crystal & symmetry & case & functional & remark & result & experiment \\
\hline
Cs$_{2}$TeSe$_{4}$ & C2/m, No. 12 & - & r²SCAN+rVV10 & - & shear elastic modulus 10 GPa; modulus of elasticity in tension 25 GPa & - \\
SrSnSi$_{5}$N$_{8}$ & Pmn2$_{1}$, No. 31 & - & DFT-HSE06 & - & formation energy from the elements -1.06 eV/atom & - \\
CoNi7OSe15 & P1 & - & DFT-r2SCAN & - & bulk modulus B$_{0}$ 79 GPa & - \\
Zr$_{7}$Sb$_{2}$N$_{6}$ & P$\bar{3}$m1, No. 164 & - & DFT-r2SCAN & - & cell volume per atom 15.2 Å³ per atom & - \\
Sc$_{2}$Hf$_{5}$N$_{8}$ & I4/mmm, No. 139 & - & DFT-r2SCAN & - & cell volume per atom 12.1 Å³ per atom & - \\
CsAgHfSe$_{3}$ & P2$_{1}$/m, No. 11 & - & r²SCAN+rVV10 & - & cell volume per atom 28.1 Å³ per atom & - \\
Sr7Mn6O18(O2) & Amm2 & - & DFT-r2SCAN & - & bulk modulus B$_{0}$ 81 GPa & - \\
Na$_{2}$Li$_{2}$Mg$_{2}$Sn$_{6}$B$_{9}$N$_{9}$Se$_{16}$ & P$\bar{6}$m2, No. 187 & - & r²SCAN+rVV10 & - & cell volume per atom 18.9 Å³ per atom & - \\
CrB-type ScSi & Cmcm & (010) surface & DFT-r2SCAN & on (010), nearest to Sc and Si & dissociative adsorption barrier of gas-phase NH$_{3}$ (r2SCAN) 0.19 eV; r²SCAN barrier height ΔE‡ for dissociating adsorbed NH$_{3}$ 1.09 eV; transition-state (TS) energy for NH$_{3}$ splitting at the r2SCAN level 0.19 eV & - \\
Na$_{11}$CuSi$_{12}$O$_{12}$N$_{12}$ & P1, No. 1 & - & r²SCAN+rVV10 & - & cell volume per atom 11.4 Å³ per atom & - \\
RuSeS & P2$_{1}$3, No. 198 & - & DFT-HSE06 & - & calculated minimum direct energy gap 1.71 eV; calculated E$_{gap}$ with SO coupling 1.39 eV & - \\
PdK8I6 & Fm-3m & - & r²SCAN+rVV10 & - & density ρ 2.82 g cm⁻³; energy above the convex hull of competing phases 75 meV per atom; cohesive energy per atom 2.65 eV/atom & - \\
Fr2CaAt4 & I4/mmm & - & r²SCAN+rVV10 & - & formation energy from the elements -1.55 eV/atom & - \\
Nb$_{7}$VO$_{20}$ & Immm, No. 71 & - & DFT-HSE06 & - & calculated band gap 2.89 eV & - \\
TiNbTe$_{4}$ & C2/m, No. 12 & - & r²SCAN+D4 & - & shear elastic modulus 19 GPa; modulus of elasticity in tension 47 GPa & - \\
Sc$_{4}$C$_{3}$ (100) surface & I$\bar{4}$3d, No. 220 & - & band alignment in G0W0 (on r²SCAN's bands) & - & G0W0 ionization potential 3.39 eV; depth of the G0W0 quasiparticle conduction band edge below the vacuum level 2.40 eV & - \\
Co$_{5}$Pt$_{4}$Ga$_{3}$ (221) surface & C2/m, No. 12 & - & DFT-r2SCAN & - & work function φ 4.88 eV & - \\
Ti$_{8}$C$_{3}$N$_{4}$ & R$\bar{3}$m, No. 166 & - & DFT-r2SCAN & - & density ρ 5.07 g cm⁻³; energy above the convex hull of competing phases 25 meV per atom; cohesive energy per atom 6.80 eV/atom; total DOS at the Fermi energy 0.26 per eV per atom & - \\
ScGe$_{4}$Te$_{2}$ & R$\bar{3}$m, No. 166 & - & DFT-r2SCAN & - & cell volume per atom 26.9 Å³ per atom & - \\
PtGeSb & P2$_{1}$3, No. 198 & - & DFT-r2SCAN & - & bulk modulus B$_{0}$ 122 GPa & - \\
SnGeO$_{2}$F$_{4}$ & P$\bar{1}$, No. 2 & - & the study of doping limits (r²SCAN, against HSE06's band edges) & - & E$_{F}$ − E$_{V}$ at the p-type doping limit 2.26 eV; n-type doping limit (E$_{CBM}$ − E$_{F}$) 0.24 eV & - \\
MgAl$_{28}$O$_{42}$ & P3, No. 143 & - & DFT-r2SCAN & - & density ρ 3.85 g cm⁻³; energy above the convex hull of competing phases 76 meV per atom; cohesive energy per atom 6.32 eV/atom & - \\
Lu$_{2}$Al$_{2}$C$_{3}$ & R$\bar{3}$m, No. 166 & - & DFT-HSE06 & - & calculated band gap 0.26 eV & - \\
MgNi & Cmcm & - & DFT-r2SCAN & - & density ρ 4.80 g cm⁻³; energy above the convex hull of competing phases 137 meV per atom; cohesive energy per atom 3.19 eV/atom; total DOS at the Fermi energy 0.47 per eV per atom & - \\
TiC & P6$_{3}$/mmc, No. 194 & - & DFT-r2SCAN & - & density ρ 4.81 g cm⁻³; energy above the convex hull of competing phases 151 meV per atom; cohesive energy per atom 6.98 eV/atom; total DOS at the Fermi energy 0.21 per eV per atom & TiC (cubic, Fm-3m): cohesive energy 7.1 eV per atom (atomization energy from thermochemical data at 298 K); TiC (fcc, Fm-3m): density 4.93 g/cm³ \\
ZrNbN$_{2}$ (111) surface & P4/nmm, No. 129 & - & DFT-r2SCAN & - & γ$_{surf}$ 1.66 J m-2 & - \\
NiPt$_{2}$Ag$_{2}$ (0001) surface & R$\bar{3}$m, No. 166 & slab: large & learned potential, on a structure that it relaxed and DFT didn't & - & O adsorption energy from a machine-learned potential (geometry optimized with that potential, not DFT) 2.59 eV; MLIP adsorption energy of OOH at the MLIP-relaxed geometry, without DFT relaxation 4.44 eV; MLIP adsorption energy of O relative to that of OOH (MLIP-relaxed structure, no DFT relaxation) -1.85 eV & - \\
InGa3N4 & I-42m & - & DD-r²SCANH with spin-orbit coupling & - & calculated band gap 2.44 eV & In0.25Ga0.75N (alloy, wurtzite, P63mc): band gap 2.71 eV (film, spectroscopic ellipsometry) \\
InGa$_{2}$AlO$_{6}$ & C2/c, No. 15 & - & DFT-r2SCAN & - & net spin moment 0.00 μB per atom & - \\
Os$_{3}$IrGaSi$_{3}$ & R3, No. 146 & - & r²SCAN+rVV10 & - & bulk modulus B$_{0}$ 229 GPa & - \\
MgZnBe$_{3}$Se$_{3}$S$_{2}$ & Cmc2$_{1}$, No. 36 & - & r²SCAN+rVV10 & - & shear elastic modulus 39 GPa; modulus of elasticity in tension 99 GPa & - \\
Sr4Ce4O11(O2) & Pm & - & DFT-r2SCAN & - & bulk modulus B$_{0}$ 117 GPa & - \\